Computed values

A two-dimensional crystal of Pt4 S1 Se7 was studied in r²SCAN, where its calculated largest eigenvalue gap in the neighborhood of the Fermi level equals 1.601 eV and its calculated HOMO-LUMO gap equals 1.601 eV.
Within PBEsol, a neutral O vacancy in RbKSn2O3 (R-3m) (under +1% of biaxial strain in the (0001) plane (on the ordered crystal's own axes), 28-atom cell) is found to have a calculated largest eigenvalue gap in the neighborhood of the Fermi level of 0.336 eV and a calculated HOMO-LUMO gap of 0.336 eV.
Within PBEsol, Cu substituting for Mg in MgCdO2 (P-4m2) (1 in 8) is found to have a calculated largest eigenvalue gap in the neighborhood of the Fermi level of 0.210 eV and a calculated HOMO-LUMO gap of 0.210 eV.
Mg substituting for Li in rock-salt LiCl (Fm-3m) (1 in 27) was studied in PBE0, where its calculated largest eigenvalue gap in the neighborhood of the Fermi level equals 5.702 eV, its calculated HOMO-LUMO gap equals 1.838 eV, its net spin magnetic moment per cell equals 1 μB and its largest on-site spin moment equals 0.204 μB. Experiment gives undoped LiCl (NaCl structure, Fm-3m) a band gap of 9.5 eV (approximate value).
Within revTPSS, an aluminum substitutional on cadmium in Cd4 O8 Si1 Sn1 (F-43m) (doped with 25% aluminum) is found to have a calculated largest eigenvalue gap in the neighborhood of the Fermi level of 0.662 eV and a calculated HOMO-LUMO gap of 0.000 eV.
Cd2 S2 Se1 Zn1 (I-4m2) was studied in r²SCAN, where its calculated largest eigenvalue gap in the neighborhood of the Fermi level equals 1.492 eV and its calculated HOMO-LUMO gap equals 1.492 eV.
Within HSE06@PBE, Cd8 S1 Se1 Te6 (Pmm2) is found to have a calculated largest eigenvalue gap in the neighborhood of the Fermi level of 1.118 eV and a calculated HOMO-LUMO gap of 1.118 eV.
A neutral Te-on-P antisite in a sheet of AsPTe3 (30-atom cell) was studied in r²SCAN, where its calculated largest eigenvalue gap in the neighborhood of the Fermi level equals 0.502 eV and its calculated HOMO-LUMO gap equals 0.000 eV.
A neutral Te vacancy (next to 2 Bi and 1 Sb) in a sheet of BiSbSeTe2 (20-atom cell) was studied in HSE06, where its calculated largest eigenvalue gap in the neighborhood of the Fermi level equals 0.871 eV and its calculated HOMO-LUMO gap equals 0.871 eV.
Within PBE0, S3 Se1 Sn1 Ti1 (P3m1) (at a (0001) biaxial strain of +1.6%) (remark: doubtful: the cell's symmetry or starting geometry may have kept it from a lower structure) is found to have a calculated largest eigenvalue gap in the neighborhood of the Fermi level of 1.427 eV and a calculated HOMO-LUMO gap of 1.427 eV.
Within HSE06+D3(BJ)-ATM, a gallium substitutional on titanium in O6 Si2 Ti1 (C2) (substituted fraction x = 1/4) is found to have a calculated largest eigenvalue gap in the neighborhood of the Fermi level of 5.508 eV, a calculated HOMO-LUMO gap of 0.000 eV, a net spin magnetic moment per cell of 1 μB and a largest on-site spin moment of 0.161 μB.
A neutral nitrogen vacancy defect (next to 3 Ga and 1 In) in Al1 Ga1 In1 N3 (P3m1) (simulation box of 24 atoms) was studied in HSE06, where its calculated largest eigenvalue gap in the neighborhood of the Fermi level equals 1.360 eV and its calculated HOMO-LUMO gap equals 0.000 eV.
Within HSE06@PBE, a neutral oxygen vacancy defect (site 1 of 2) in silica (P6_322) (simulation box of 36 atoms) is found to have a calculated largest eigenvalue gap in the neighborhood of the Fermi level of 6.702 eV and a calculated HOMO-LUMO gap of 6.702 eV. In experiments on undoped SiO2 (amorphous, fused silica), the band gap is 9.0 eV (298 K).
Within PBEsol, a neutral zinc vacancy defect (site 4 of 6) in S5 Se1 Zn6 (P3m1) (simulation box of 36 atoms) is found to have a calculated largest eigenvalue gap in the neighborhood of the Fermi level of 1.537 eV and a calculated HOMO-LUMO gap of 0.000 eV.
rutile tin dioxide (at a (001) biaxial strain of +3%) was studied in PBE, where its calculated largest eigenvalue gap in the neighborhood of the Fermi level equals 0.593 eV and its calculated HOMO-LUMO gap equals 0.593 eV. When unstrained SnO2 (rutile, P42/mnm) is measured, the band gap is 3.8 eV (powder, UV-vis-NIR diffuse reflectance).
Within r²SCAN, cubic boron antimonide is found to have a calculated largest eigenvalue gap in the neighborhood of the Fermi level of 0.863 eV and a calculated HOMO-LUMO gap of 0.863 eV.
Within LDA, a palladium substitutional on titanium (6-fold site) in Hf1 O8 Ti2 Zr1 (Cm) (doped with 25% palladium) is found to have a calculated largest eigenvalue gap in the neighborhood of the Fermi level of 1.582 eV and a calculated HOMO-LUMO gap of 1.582 eV.
A niobium substitutional on titanium in zirconium titanate (C2/m) (substituted fraction x = 1/6) was studied in LDA (remark: doubtful: the moment doesn't fit the electron count, so bands are partly filled on this k-mesh), where its calculated largest eigenvalue gap in the neighborhood of the Fermi level equals 3.338 eV and its calculated HOMO-LUMO gap equals 0.000 eV. In experiments on undoped ZrTiO4 (alloy, Pbcn), the band gap is 3.65 eV (diffuse reflectance at room temperature).
Within PBEsol, a neutral O vacancy in α-quartz GeO2 (P3221) (27-atom cell) is found to have a calculated largest eigenvalue gap in the neighborhood of the Fermi level of 3.393 eV and a calculated HOMO-LUMO gap of 3.393 eV. In the lab, undoped GeO2 (hexagonal, quartz type, P3121) shows a band gap of 6.6 eV.
Neutral antisite germanium on the silicon sublattice (next to 4 Si) in Ge1 Si1 (P-3m1) (biaxially strained by -1.2% in the (0001) plane, cell of 32 atoms) was studied in HSE06, where its calculated largest eigenvalue gap in the neighborhood of the Fermi level equals 0.717 eV and its calculated HOMO-LUMO gap equals 0.717 eV. In experiments on Si0.5Ge0.5 (alloy, amorphous), the optical gap is 1.45 eV (film, hydrogenated a-Si,Ge:H, about 50 at.% Ge, glow discharge, Tauc plot).
Within WC, rock-salt zinc oxide (Fm-3m) is found to have a calculated largest eigenvalue gap in the neighborhood of the Fermi level of 0.815 eV and a calculated HOMO-LUMO gap of 0.815 eV. In the lab, ZnO (phase not stated) shows a band gap of 3.37 eV (bulk literature value).
Within PBEsol, a neutral titanium vacancy defect (site 1 of 3) in O8 Ti3 Zr1 (P2) (simulation box of 24 atoms) is found to have a calculated largest eigenvalue gap in the neighborhood of the Fermi level of 1.960 eV and a calculated HOMO-LUMO gap of 0.080 eV.
Within HSE06@PBE, K3LiGe4 (Pnma) is found to have a calculated largest eigenvalue gap in the neighborhood of the Fermi level of 1.712 eV and a calculated HOMO-LUMO gap of 1.712 eV.
Within PBEsol, a neutral S vacancy in Zn2SSe (P-4m2) (32-atom cell) is found to have a calculated largest eigenvalue gap in the neighborhood of the Fermi level of 1.926 eV and a calculated HOMO-LUMO gap of 1.926 eV.